Computed values

We ran PET-OMat-S (machine-learned potential) on orthorhombic MnFe3PtNi [Pmm2] and found that its volume is 11.7 Å³/atom.

We ran DFT-r2SCAN on rhombohedral SrAsH [R3m] (under biaxial strain of -0.75% in the (0001) plane) and found that its volume is 22.2 Å³/atom.

When CsZnAlP2 [C2/m] is calculated with DFT-r2SCAN, the volume is 25.9 Å³/atom.

When monoclinic SrMgO4 [C2] (under biaxial strain of +0.5% in the (100) plane) is calculated with DFT-HSE06, the volume is 12.4 Å³/atom.

We ran DFT-r2SCAN on orthorhombic Al2SnS4 [Cmcm] and found that its volume is 18.9 Å³/atom.

When rhombohedral ZnIrCl6 [R-3] is calculated with SevenNet-l3i5 (machine-learned potential), the volume is 21.4 Å³/atom.

When CrRhTe [Cmcm] (at 4 GPa) is calculated with vdW-DF3-opt1, the volume is 18.4 Å³/atom.

We ran PET-OMat-S (machine-learned potential) on tetragonal Cr8Al [I4/mmm] and found that its volume is 11.8 Å³/atom.

When tetragonal Rh6AgAuZn4 [I4/mmm] is calculated with PET-OMat-S (machine-learned potential), the volume is 14.6 Å³/atom.

When monoclinic CBr3F3Ge [C2/m] is calculated with HSE06+D3, the volume is 26.2 Å³/atom.

When tetragonal RuCu5 [P4/mmm] is calculated with DFT (LDA), the volume is 11.3 Å³/atom.

We ran DFT-PBEsol on rhombohedral CuCrTe2 [R-3m] and found that its volume is 26.1 Å³/atom.

When rhombohedral IrCo2CuAl4 [R-3m] is calculated with DFT (LDA), the volume is 11.9 Å³/atom.

We ran PET-OMat-S+D3(BJ) (machine-learned potential) on monoclinic SOI2 [P21/c] (at p = 1 GPa) and found that its volume is 27.3 Å³/atom.

When AgInVF6 [F-43m] is calculated with DFT (LDA), the volume is 16.1 Å³/atom.

When Ag2MnSO6 [R3] is calculated with DFT-r2SCAN, the volume is 11.2 Å³/atom.

We ran rev-vdW-DF2 on tetragonal Ni5SnS2 [I4/mmm] and found that its volume is 14.4 Å³/atom.

When rhombohedral Ni4CoCu3O8 [R-3m] is calculated with DFT-PBEsol, the volume is 10.1 Å³/atom.

When triclinic Ga2TeSe2 [P1] (under biaxial strain of +1.2% in the (001) plane) is calculated with DFT-r2SCAN, the volume is 28.2 Å³/atom. In the lab, unstrained Ga2TeSe2 (I41md) shows a volume of 28.26 Å³/atom (diffraction).

When CrMn2I6 [C2/m] (+1% biaxial strain in the (001) plane) is calculated with r2SCAN+rVV10, the volume is 34.0 Å³/atom.

We ran HSE06+D3(BJ) on C6H8Al2O4 [P-1] (at 6 GPa) and found that its volume is 7.9 Å³/atom.

When tetragonal VFe2 [I4/mmm] is calculated with DFT (LDA), the volume is 11.0 Å³/atom.

We ran MACE-MPA-0 (machine-learned potential) on NaSrZrBiO6 [F-43m] and found that its volume is 14.7 Å³/atom.

When CI3F [Pnma] (at 4.5 GPa) is calculated with r2SCAN+rVV10, the volume is 25.4 Å³/atom.